Simulation summary

According to mBJ, Nb substituting for Si in wadsleyite (Mg2SiO4) in Imma (1 in 4) has a calculated largest spacing between adjacent energy levels near the Fermi level of 3.300 eV and a calculated energy gap between occupied and unoccupied states of 1.530 eV. As measured, undoped Mg2SiO4 (forsterite, Pnma) has an optical gap of 7.5 eV (single crystal, onset of absorption, possibly excitonic, band gap may be higher, optical transmission). According to PBEsol, S on the Se site (site 1 of 3) in wurtzite-stannite Cu2MgSiSe4 (substituted fraction x = 1/16) has a calculated largest spacing between adjacent energy levels near the Fermi level of 0.913 eV and a calculated energy gap between occupied and unoccupied states of 0.913 eV. According to DD-r²SCANH, Ca substituting for K in KTaO3 in C2/c (1 in 8) has a calculated largest spacing between adjacent energy levels near the Fermi level of 3.645 eV, a calculated energy gap between occupied and unoccupied states of 3.032 eV, a total spin moment ms of the cell of 1 μ_B and a highest spin moment of any atom of 0.222 μ_B. Measurements on undoped KTaO3 (Pm-3m) find a band gap of 3.6 eV (powder, diffuse reflectance absorption spectroscopy). At the AM05 level, Si on the Ga site in tetragonal Ga2Te3 in I41md, #109 (substituted fraction x = 1/12) shows a calculated largest spacing between adjacent energy levels near the Fermi level of 0.552 eV and a calculated energy gap between occupied and unoccupied states of 0.000 eV. In the lab, undoped Ga2Te3 (sphalerite type, F-43m) shows a band gap of 1.1 eV. At the HSE06 level, the neutral H interstitial in triclinic SrGe2O5 in P-1, #2 (48 atoms per supercell) shows a calculated largest spacing between adjacent energy levels near the Fermi level of 4.108 eV and a calculated energy gap between occupied and unoccupied states of 0.000 eV. According to HISS, Ge on the Sn site in tetragonal SnSr2O4 in P42/ncm, #138 (substituted fraction x = 1/4) (remark: doubtful) has a calculated largest spacing between adjacent energy levels near the Fermi level of 5.808 eV and a calculated energy gap between occupied and unoccupied states of 5.808 eV. In experiments on undoped SnSr2O4 (Cmce), the optical gap is 4.6 eV (roughly, at an unstated temperature, by optical absorption). At the MS-B86bl level, In on the Mg site (site 2 of 2) in orthorhombic Zn4Mg3O7 in Imm2, #44 (substituted fraction x = 1/6) shows a calculated largest spacing between adjacent energy levels near the Fermi level of 1.223 eV and a calculated energy gap between occupied and unoccupied states of 0.000 eV. According to HSE06, the neutral Te vacancy (site 1 of 4) in rhombohedral Zn3CdTe4 in R3m, #160 (32 atoms per supercell) has a calculated largest spacing between adjacent energy levels near the Fermi level of 1.657 eV and a calculated energy gap between occupied and unoccupied states of 1.657 eV. According to SCAN, grossite (Al4CaO7) has a calculated largest spacing between adjacent energy levels near the Fermi level of 4.681 eV and a calculated energy gap between occupied and unoccupied states of 4.681 eV. At the HSE06 level, C on the N site in triclinic CsH2N in P1, #1 (substituted fraction x = 1/8) shows a calculated largest spacing between adjacent energy levels near the Fermi level of 2.979 eV, a calculated energy gap between occupied and unoccupied states of 2.979 eV, a total spin moment ms of the cell of 1 μ_B and a highest spin moment of any atom of 0.206 μ_B. At the HSE06 level, Ni on the Cu site (9-fold site) in monoclinic Cu3KSe2 in C2/m, #12 (substituted fraction x = 1/18) shows a calculated largest spacing between adjacent energy levels near the Fermi level of 1.038 eV, a calculated energy gap between occupied and unoccupied states of 1.038 eV, a total spin moment ms of the cell of 1 μ_B and a highest spin moment of any atom of 0.903 μ_B. According to PBEsol, GaAl3As4 in P3m1 has a calculated largest spacing between adjacent energy levels near the Fermi level of 1.034 eV and a calculated energy gap between occupied and unoccupied states of 1.034 eV. Measurements on Ga0.25Al0.75As (alloy, F-43m) find a band gap of 2.0 eV (300 K, indirect, Schottky barrier photoresponse). According to r²SCAN, Li substituting for Cu in Cu2GaAlTe4 in I-42m (1 in 8) has a calculated largest spacing between adjacent energy levels near the Fermi level of 0.558 eV and a calculated energy gap between occupied and unoccupied states of 0.558 eV. In experiments on Cu2GaAlTe4 (alloy, I-42d), the band gap is 1.42 eV (nanostructure). At the PBEsol level, triclinic Sr2B2S5 in P1, #1 shows a calculated largest spacing between adjacent energy levels near the Fermi level of 2.526 eV and a calculated energy gap between occupied and unoccupied states of 2.526 eV. At the HSE06 level, trigonal Zn3Cd2MgS6 in P3m1, #156 shows a calculated largest spacing between adjacent energy levels near the Fermi level of 2.579 eV and a calculated energy gap between occupied and unoccupied states of 2.579 eV. According to vdW-DF2, Ca substituting for Rb in RbKCuAs in P21/m (1 in 8) has a calculated largest spacing between adjacent energy levels near the Fermi level of 0.899 eV and a calculated energy gap between occupied and unoccupied states of 0.000 eV.